Compound & Space group & System & Functional & Remark & Result & measured \\
\hline
NbFeSb & P63mc & - & SevenNet-0 (machine-learned potential) & - & Voigt–Reuss–Hill shear modulus 35.74 GPa; polycrystalline Young's modulus (Hill) 99.26 GPa; C11 202.9 GPa; C12 146.3 GPa; C13 112.7 GPa; C33 195.6 GPa & - \\
SnAl₂ZnO₆ & R3, #146 & R3 order with 77% unlike pairs & SevenNet-l3i5 (machine-learned potential) & - & Voigt–Reuss–Hill shear modulus 80.95 GPa; polycrystalline Young's modulus (Hill) 211.9 GPa; C11 341.6 GPa; C12 150.5 GPa; C13 99.40 GPa; C33 296.3 GPa & - \\
NiTa₃ & Pm-3n, #223 & - & MACE-MPA-0 (machine-learned potential) & - & Voigt–Reuss–Hill shear modulus 84.74 GPa; polycrystalline Young's modulus (Hill) 218.5 GPa; C11 327.3 GPa; C12 95.34 GPa; C44 68.56 GPa; Poisson's ratio ν_H in the Hill approximation 0.289 & - \\
Ni₄PdPtFe₂ & P4/mmm, #123 & - & LDA & - & Voigt–Reuss–Hill shear modulus 109.0 GPa; polycrystalline Young's modulus (Hill) 284.6 GPa; C11 341.6 GPa; C12 189.2 GPa; C13 198.4 GPa; C33 333.8 GPa & - \\
Ag₂LiCl₃ & Cmmm, #65 & - & PBEsol & doubtful: it relaxed to a cell whose proportions differ from the given one's by over 8% & Voigt–Reuss–Hill shear modulus 10.73 GPa; polycrystalline Young's modulus (Hill) 30.03 GPa; highest zone-center phonon frequency of the computed cell 218.8 cm⁻¹; optical transition energy (median) 7.492 eV; ΔE relative to the I4/mmm configuration -0.849 meV per atom; Poisson's ratio ν_H in the Hill approximation 0.399 & - \\
SnO2 & Fd-3m & - & SevenNet-l3i5 (machine-learned potential) & - & Voigt–Reuss–Hill shear modulus 47.53 GPa; polycrystalline Young's modulus (Hill) 119.4 GPa; C11 123.2 GPa; C12 60.94 GPa; C44 63.12 GPa; Poisson's ratio ν_H in the Hill approximation 0.256 & SnO2 (P42/mnm): shear modulus 101.8 GPa (single crystal, average of measured elastic constants), Young's modulus 236 GPa (298 K), Poisson's ratio 0.29 (298 K) \\
rock-salt HgS & - & - & MACE-MPA-0 (machine-learned potential) & - & Voigt–Reuss–Hill shear modulus 20.24 GPa; polycrystalline Young's modulus (Hill) 55.31 GPa; C11 91.76 GPa; C12 57.56 GPa; C44 22.65 GPa; Poisson's ratio ν_H in the Hill approximation 0.366 & - \\
Co₇Pt₃ & Amm2, #38 & - & EAM (force field) & - & Voigt–Reuss–Hill shear modulus 57.78 GPa; polycrystalline Young's modulus (Hill) 158.1 GPa; Poisson's ratio ν_H in the Hill approximation 0.368; longitudinal wave speed c_L in a polycrystal 4.497 km/s; S-wave velocity of the polycrystalline material 2.056 km/s; Debye temperature from elastic constants 300.3 K & - \\
PtNi₃Co₄ & P2/m, #10 & - & SevenNet-l3i5 (machine-learned potential) & - & Voigt–Reuss–Hill shear modulus 92.59 GPa; polycrystalline Young's modulus (Hill) 244.9 GPa; Poisson's ratio ν_H in the Hill approximation 0.323; longitudinal wave speed c_L in a polycrystal 5.671 km/s; S-wave velocity of the polycrystalline material 2.901 km/s; Debye temperature from elastic constants 429.3 K & - \\
MnFe2PdNi2 & Pmmm & - & SevenNet-l3i5 (machine-learned potential) & not the ground state & Voigt–Reuss–Hill shear modulus 56.96 GPa; polycrystalline Young's modulus (Hill) 155.1 GPa; Poisson's ratio ν_H in the Hill approximation 0.361; longitudinal wave speed c_L in a polycrystal 5.455 km/s; S-wave velocity of the polycrystalline material 2.543 km/s; Debye temperature from elastic constants 369.7 K & - \\
Ga₂Ti₆P & P-62m, #189 & - & PET-OMat-S (machine-learned potential) & - & Voigt–Reuss–Hill shear modulus 67.70 GPa; polycrystalline Young's modulus (Hill) 172.7 GPa; C11 217.6 GPa; C12 78.39 GPa; C13 98.24 GPa; C33 171.0 GPa & - \\
BiAg₅O₅ & C2/m, #12 & - & MACE-MPA-0 (machine-learned potential) & - & Voigt–Reuss–Hill shear modulus 11.94 GPa; polycrystalline Young's modulus (Hill) 33.30 GPa; Poisson's ratio ν_H in the Hill approximation 0.395; longitudinal wave speed c_L in a polycrystal 2.887 km/s; S-wave velocity of the polycrystalline material 1.205 km/s; Debye temperature from elastic constants 163.8 K & - \\